Computed values

We ran PBEsol+D3 on sellaite (magnesium difluoride) (+1.6% uniaxial strain along [110], other dimensions held) and found that its me* is 0.52 m₀.
We ran PET-MAD-S 1.6+D3(BJ) (machine-learned potential) on LiNbO3-type lithium metatantalate (+1.5% uniaxial strain along [11-20]) and found that its atomic volume is 10.4 Å3/atom. Measurements on unstrained LiTaO3 (R3c) find a volume of 10.56 Å³/atom (diffraction).
We ran SCAN on Nb1 Si4 Ti3 (#47) (remark: doubtful: it includes the strain energy of another functional's geometry) and found that its E_form is -0.48 eV per atom.
When Cr1 Mg2 O8 W1 (#38) is calculated with CHGNet 0.3.0 (machine-learned potential), the bulk modulus B0 is 46 GPa.
When chlorargyrite (silver(I) chloride) (+1.12% shear strain between [110] and [001]) is calculated with PET-OMAD-S (machine-learned potential), the E_strained − E_unstrained is 0.039 meV/atom and the shear stress σs is 0.055 GPa.
We ran DFT (LDA) on ordered Cd₀.₈Zn₀.₂Se (#44) and found that its me* is 0.04 m₀.
We ran GLLB-SC on α-cristobalite silicon dioxide (-0.5% uniaxial strain along [001]) and found that its calculated band gap Eg is 9.74 eV. As measured, unstrained SiO2 (amorphous, fused silica) has a band gap of 9.0 eV (298 K).
When In2 Mg1 O6 Zn2 (#160) (+0.8% biaxial strain in the (0001) plane) is calculated with TPSS, the me* is 0.20 m₀.
We ran DFT-PBE on Zr2CN (P4/mmm) (+3% uniaxial strain along [001], other dimensions held) and found that its min. optical phonon freq. at Γ (imag. as negative) is 199.6 cm-1.
When cubic calcium tin oxide is calculated with MS2, the atomic volume is 13.0 Å3/atom. Experimentally, it has a volume of 10.97 Å³/atom (diffraction).
When Al1 In1 N3 Y1 (#156) is calculated with PET-MAD-S 1.6+D3(BJ) (machine-learned potential), the min. optical phonon freq. at Γ (imag. as negative) is 119.9 cm-1.
When Fe2 O9 Se3 (#176) is calculated with DFT-r2SCAN (remark: not the ground state), the atomic volume is 14.2 Å3/atom. As measured, it has a volume of 14.04 Å³/atom (293 K, diffraction).
When ordered Hf₀.₅Ti₀.₅Sn₀.₅Si₀.₅O₄ (#47) is calculated with MACE-MPA-0 (machine-learned potential), the E_form is -2.72 eV per atom.
We ran PBE+D3(BJ) on TiS₂ (titanium(IV) sulfide) (#164) (+3% biaxial strain in the (0001) plane, other dimensions held) (remark: without LO-TO splitting) and found that its top zone-centre optical mode is 353 cm-1.
When In1 Mn3 Zn2 (#123) is calculated with PET-OMat-S (machine-learned potential) (remark: without LO-TO splitting), the top zone-centre optical mode is 225 cm-1.
When Al1 As3 Ga2 (#44) is calculated with DFT-PBEsol (remark: without LO-TO splitting), the top zone-centre optical mode is 356 cm-1.
We ran DFT-PBE on ordered In₀.₅Ga₀.₅P (#156) (-0.75% biaxial strain in the (10-10) plane) and found that its directional harmonic mean hole mass ⟨1/mh*⟩⁻¹ is 0.172 m₀, its E_strained − E_unstrained is 1.230 meV/atom and its mean in-plane stress (negative in compression) is -1.055 GPa.
We ran DFT-PBE on Zn2HfSnO6 (R3) (+1.6% biaxial strain in the (11-20) plane, other dimensions held) and found that its calculated band gap Eg is 2.20 eV.
We ran DFT-PBEsol on SnSi3Ge4 (Amm2) (-3% biaxial strain in the (010) plane) and found that its E_strained − E_unstrained is 18.52 meV/atom and its mean in-plane stress (negative in compression) is -3.664 GPa.
We ran DFT-PBEsol on ordered Sn₀.₇Si₀.₃ (#44) and found that its E_form is 0.15 eV per atom.
We ran DFT-PBE on L12 Ag₃Mg and found that its orientationally averaged unscreened plasma frequency is 8.657 eV, its (ρλ)_avg over directions is 8.716 10⁻¹⁶ Ω m², its Poisson's ratio from the Hill-averaged bulk and shear moduli is 0.343, its aggregate compressional wave velocity VP is 3.780 km/s, its transverse elastic wave velocity in the polycrystal is 1.849 km/s and its θD from elastic constants is 235.8 K.
We ran DFT-PBEsol on Pt (Fm-3m) and found that its atomic volume is 15.0 Å3/atom. In experiments on Pt (Fm-3m), the volume is 15.09 Å³/atom (diffraction).
When Hf3Ti5N8 (P2/m) is calculated with DFT (LDA) (remark: doubtful: it includes the strain energy of another functional's geometry), the E_form is -2.15 eV per atom.
When Fe1 Ge2 La1 Pd1 (#22) is calculated with DFT-PBE, the magnetic moment per atom is 0.00 Bohr magnetons per atom.